Calculated properties

crystal; space group; system; experiment; theory; remark; result
Al2As3Ga(10-10) surface; P63mc; film thickness 3.5 Å; -; GW (G0W0@r²SCAN); -; calculated lowest direct band-gap energy E_dir 3.880 eV
C49 zirconium disilicide; -; -; a = 3.72, b = 14.76, c = 3.67 Å (diffraction, on the paper's own axes); DFT-r2SCAN; -; "cell parameter a 3.687 Å; lattice parameter b 14.87 Å; c 3.666 Å"
ordered Ga0.2Al0.8As(100) surface; I-4m2; film thickness 8.0 Å; -; DFT (LDA); doubtful: it includes the strain energy of another functional's geometry; surface energy σ 0.87 J/m²
AlAu2InPd2Ti2; P-4m2; neutral In_Pd center, 32-atom simulation cell, with respect to the elemental phases; -; DFT-PBEsol; -; ΔE_f 1.73 eV
chalcopyrite BCuSe2; -; P_Cu center, 1 in every 8 substituted; -; DFT-HSE06; doubtful: it includes the strain energy of another functional's geometry; ΔE_sub 3.58 eV
Cu2S2SiTe2Zn; C2; Se_Te center, 1 in every 8 substituted; -; GW (G0W0@r²SCAN); -; "calculated largest eigenvalue gap in the neighborhood of the Fermi level 1.514 eV; calculated gap between the highest occupied and lowest unoccupied levels 1.514 eV"
Mg2N2Sr; P4mm; neutral Li_i center, 30-atom simulation cell, with respect to the elemental phases; -; DFT-r2SCAN; -; ΔE_f 1.21 eV
Mo2Se8TaW; Pmm2; -; -; r²SCAN+rVV10; -; DOS near E_F (about ±0.4 eV) 0.298 states/eV per atom